DFT results

Calculations on Zr2Si (space group I4/mcm) with HISS yield a calculated electronic band gap of 0.00 eV. In the lab, it shows a band gap of 0 eV (tetragonal, metallic, no gap).
Calculations on Cd1 Cs2 F4 (space group I4/mmm) (lattice parameters set to Cs2MnF4 values) with HSE06 yield a calculated electronic band gap of 6.02 eV.
With LDA, we obtain for Cd1 S1 Se1 Zn1 (space group R3m) a calculated electronic band gap of 0.82 eV. In the lab, Cd0.5Zn0.5S0.5Se0.5 (wurtzite, P63mc) shows a band gap of 2.45 eV (film, 300 K, optical transmission).
With HSE06, we obtain for FeZn13 (space group C2/m) (+2.4% biaxial strain in the (001) plane) a calculated electronic band gap of 0.00 eV.
With HSE06, we obtain for Au1 Ga1 Se2 (space group R-3m) a calculated electronic band gap of 0.74 eV.
With GW (G0W0@HSE06), we obtain for O5 Ta2 (space group C2/m) (uniaxial [001] strain of +2.4%, laterally clamped) a calculated electronic band gap of 5.58 eV. In the lab, unstrained O5 Ta2 (phase not stated) shows a band gap of 4.2 eV (300 K).
Calculations on La1 Mg2 O6 Ta1 (space group R-3) (pressure: 2.5 GPa) with DD-RSH-CAM yield a calculated electronic band gap of 7.12 eV.
Calculations on WMoIr2Ni4 (space group Amm2) with HSEsol yield a calculated electronic band gap of 0.00 eV.
With r2SCAN+D3(BJ), we obtain for Ge1 Te4 Zn2 (space group I-42m) a calculated electronic band gap of 0.80 eV.
With HSE06, we obtain for N1 O1 Ta1 (space group C2/m) (shear strain of +2.25% between the [100] and [010] directions) a calculated electronic band gap of 3.34 eV. Measurements on unstrained N1 O1 Ta1 (C2/m) find an optical gap of 2.15 eV (roughly, at an unstated temperature).
With HISS, we obtain for Al1 La2 Ni1 O6 (space group R-3) (AFM, alternating (10-11) planes) a calculated electronic band gap of 2.93 eV.
With DD-RSH-CAM, we obtain for Li2PtH6 (space group Fm-3m) (-2% uniaxial strain along [110]) a calculated electronic band gap of 4.42 eV.
Calculations on Mo1 S2 (space group P-6m2) ((0001) in-plane biaxial strain of +3%, no out-of-plane cell relaxation) with HSE06+D3 yield a calculated electronic band gap of 1.07 eV.
With M06-SX, we obtain for LiGa6Al (space group P4/mmm) (at 10 GPa) a calculated electronic band gap of 0.00 eV.
Calculations on Cd1 Cu2 Ge1 Te4 (space group I-4) ((001) biaxial strain, ε = -3%) with PBEsol yield a calculated electronic band gap of 0.00 eV.
With PBEsol+DMFT, we obtain for Cr1 Os1 Ta2 (space group P4/mmm) a calculated electronic band gap of 0.00 eV.
With HSE06, we obtain for F2 H18 N2 Pd1 Sn6 (space group C2/m) a calculated electronic band gap of 3.57 eV.
With r2SCAN, we obtain for Co2 Ni1 Pt1 (space group Amm2) ((100) in-plane biaxial strain of -4.5%, no out-of-plane cell relaxation) a calculated electronic band gap of 0.00 eV.
With optPBE-vdW, we obtain for Cd1 Pb4 Se5 (space group I4/mmm) (lattice parameters set to CdSn4Se5 values) a calculated electronic band gap of 0.18 eV.
With vdW-DF, we obtain for Hf1 Rb4 Se4 (space group I-42m) ((001) in-plane biaxial strain of +2.25%, no out-of-plane cell relaxation) a calculated electronic band gap of 1.59 eV.
With AM05, we obtain for Bi1 F6 Tl1 (space group R-3) a calculated electronic band gap of 2.43 eV.
Calculations on Cu2 Hg1 S2 Se2 Ti1 (space group Fmm2) with B3PW91 yield a calculated electronic band gap of 1.38 eV.
Calculations on Ti2WSn (space group Cmcm) (+1.5% shear strain between [010] and [001]) with r2SCAN yield a calculated electronic band gap of 0.00 eV.
Calculations on Co1 Fe1 Ni1 V1 (space group Pmmm) (lattice parameters set to VRuCoNi values) with LDA (remark: doubtful) yield a calculated electronic band gap of 0.00 eV.